{"formula": "In₄NSb₃", "sg": "P4̄3m, cubic", "xc": "DFT-LDA", "density of states within about 0.2 eV of the Fermi level [states/eV per atom]": 0.329}
{"formula": "AgCrS₂", "sg": "R3m, rhombohedral", "xc": "r2SCAN meta-GGA", "computed band gap [eV]": 1.13}
{"formula": "SSeV", "sg": "P6₃mc, hexagonal", "case": "at the lattice parameters of SnSSe", "xc": "DFT (PBE)", "density of states within about 0.2 eV of the Fermi level [states/eV per atom]": 1.265, "spin polarisation near the Fermi level [%]": 86.60, "largest spin moment on one atom [μB]": 1.336}
{"formula": "ordered Mg₀.₅Zn₀.₅Se", "sg": "R3m, rhombohedral", "xc": "DFT (PBE)", "volume [Å³ per atom]": 25.1}
{"formula": "B₄CrFe", "sg": "P6̄m2, hexagonal", "xc": "PET-OMat-S (machine-learned potential)", "bulk modulus [GPa]": 262}
{"formula": "ordered Mg₀.₇₅Cd₀.₂₅", "sg": "Pm3̄m, cubic", "xc": "DFT (PBEsol)", "lattice constant a [Å]": 4.403, "density [g/cm³]": 3.605, "mean distance to the nearest neighbour [Å]": 3.114, "shortest distance from Mg to its first shell of neighbours [Å]": 3.114, "longest distance from Mg to its first shell of neighbours [Å]": 3.114}
{"formula": "Cs₂O₃Pb", "sg": "Cmc2₁, orthorhombic", "case": "+2% [001] uniaxial strain", "xc": "DFT (PBE)", "computed band gap [eV]": 1.41}
{"formula": "SSe₅Zn₆", "sg": "P3m1, trigonal", "xc": "vdW-DF-cx", "hole mass (harmonic mean over directions) [m_e]": 0.299}
{"formula": "CTi", "sg": "P6₃/mmc, hexagonal", "xc": "MACE-MPA-0 (machine-learned potential)", "bulk modulus [GPa]": 177, "lab value": "CTi (Fm-3m): bulk modulus = 240 GPa"}
{"formula": "CdMnS₂", "sg": "Cm, monoclinic", "case": "-1.6% [010] uniaxial strain", "xc": "PET-OMat-S (machine-learned potential)", "energy relative to the unstrained cell [meV/atom]": 0.848, "uniaxial stress, positive in tension [GPa]": -0.728}
{"formula": "Si2N2O", "sg": "Cmc21", "case": "+1% biaxial strain in the (100) plane", "xc": "HSE06@PBE", "computed smallest direct gap [eV]": 6.404}
{"formula": "In3AlAs4", "sg": "R3m", "case": "-0.75% biaxial strain in the (0001) plane", "xc": "CHGNet 0.3.0+D3(BJ) (machine-learned potential)", "volume [Å³ per atom]": 26.5}
{"formula": "As", "sg": "Cmce, orthorhombic", "case": "2 GPa", "xc": "PBE+D3(BJ)", "density of states within about 0.2 eV of the Fermi level [states/eV per atom]": 0.110}
{"formula": "Ga₄PbSi", "sg": "R3m, rhombohedral", "xc": "vdW-DF-cx", "formation energy [eV per atom]": 0.13}
{"formula": "ordered Sn₀.₁₂₅Si₀.₈₇₅C", "sg": "R3m, rhombohedral", "xc": "HSEsol", "computed band gap [eV]": 1.12}
{"formula": "Al₃N₂P", "sg": "P3m1, trigonal", "xc": "PET-OMat-S (machine-learned potential)", "remark": "without LO-TO splitting", "highest zone-center phonon frequency [cm⁻¹]": 741}
{"formula": "ordered Mg₀.₅Cd₀.₅Ga₂O₄", "sg": "F4̄3m, cubic", "case": "-1% [110] uniaxial strain", "xc": "GFN1-xTB (tight binding)", "volume [Å³ per atom]": 11.5}
{"formula": "TiMoN2", "sg": "P-6m2", "case": "+0.8% biaxial strain in the (0001) plane", "xc": "CHGNet 0.3.0 (machine-learned potential)", "energy relative to the unstrained cell [meV/atom]": 1.678, "mean in-plane stress, positive in tension [GPa]": 3.190}
{"formula": "Cu₄LiY", "sg": "F4̄3m, cubic", "xc": "MACE-MPA-0 (machine-learned potential)", "volume [Å³ per atom]": 15.6}
{"formula": "ordered Mg₀.₁₂₅Zn₀.₈₇₅O", "sg": "Pm, monoclinic", "case": "-0.8% equibiaxial strain in (010)", "xc": "DFT (PBE)", "volume [Å³ per atom]": 12.3}
{"formula": "Ga₂IrLi", "sg": "Fm3̄m, cubic", "xc": "DFT (PBEsol)", "formation energy [eV per atom]": -0.51}
{"formula": "F₆SnZn", "sg": "Pm, monoclinic", "case": "-1% equibiaxial strain in (100)", "xc": "r²SCAN+D3(BJ)-ATM", "remark": "doubtful", "hole mass (harmonic mean over directions) [m_e]": 7.546}
{"formula": "Ge₃O₈Zr", "sg": "C222, orthorhombic", "case": "-3% equibiaxial strain in (100), other strain components zero", "xc": "DFT (PBEsol)", "mean distance to the nearest neighbour [Å]": 1.874, "shortest distance from Zr to its first shell of neighbours [Å]": 2.004, "longest distance from Zr to its first shell of neighbours [Å]": 2.067}
{"formula": "Cl₁₂Cs₄GeTi", "sg": "R3̄m, rhombohedral", "xc": "DFT-LDA", "computed smallest direct gap [eV]": 2.161}